DFT results

formula; symmetry; theory; E_form [eV atom⁻¹]; lab value
GeAsSe; Pnna, #52; HSE06+D3; -0.18; -
Co2FeSn; Pmn2_1, #31; r²SCAN; 0.14; -
shandite-type Pd3Tl2S2; -; r²SCAN; -0.42; -
ilmenite-type ZnMnO3; -; r²SCAN; -1.89; -
InAl2N3; Cmc21; PBEsol; -0.97; -
Zn3In2Se6; R3, #146; HSE06; -0.77; -
ScCuIn2; I4/mmm, #139; r²SCAN+rVV10; -0.39; -
anatase-type ZrO2; I41/amd; r²SCANh; -3.73; ZrO2 (phase not stated): formation enthalpy -1097 kJ/mol (298 K)
YScO2(O2); P2_1/m, #11; HSE06; -3.01; -
BaAu2SiSe4; I222, #23; r²SCAN; -0.87; -
Tc2CoSn3; Cmmm, #65; r²SCAN; 0.10; -
Ti2TaC3; Pnma, #62; r²SCAN; -0.95; -
AuIrSe4; P2/m, #10; r²SCAN; -0.30; -
SrLaAl3O7; Cmm2; r²SCAN; -3.44; -
Cu3AsS4; Pmn21; r²SCAN; -0.28; formation enthalpy -179 kJ/mol (enargite, 298.15 K)
Sc3AsTe2; R-3m, #166; vdW-DF3-opt2; -1.35; -
AgMg2InTe4; Pmn2_1, #31; r²SCAN+rVV10; -0.67; -
Hf2Se; P6_3/mmc, #194; optB86b-vdW; -0.84; -
MgNiIr; Imma; r²SCAN; -0.27; -
Zr3ZnS; Cmcm, #63; r²SCAN; -0.88; -
Pt6B; C2/c, #15; r²SCAN; -0.10; -
YbHg2; P6/mmm, #191; r²SCAN; -0.52; -
BaCa2(AsO4)2; R-3, #148; HSE06; -2.34; -
V6MoMn; R-3m; r²SCAN; -0.07; -
Tm2CuO4; P2_1/c, #14; r²SCAN+U; -3.14; -
Sr2Ti3O8; Cmmm, #65; r²SCAN+U; -3.38; -
Co13Ga3; Amm2, #38; r²SCAN; -0.02; -
zircon-type HfSiO4; -; PBE0; -3.32; formation enthalpy -2050 kJ/mol (powder, 298 K, drop solution calorimetry)
Ir2Be2Al; P4/mbm, #127; r²SCAN; -0.69; -
Sc2Co3Si5; Ibam, #72; r²SCAN; -0.67; -
Th3PN3; R3m, #160; r²SCAN; -1.85; -
Ti4MoN4; I4/m; r²SCAN; -1.63; -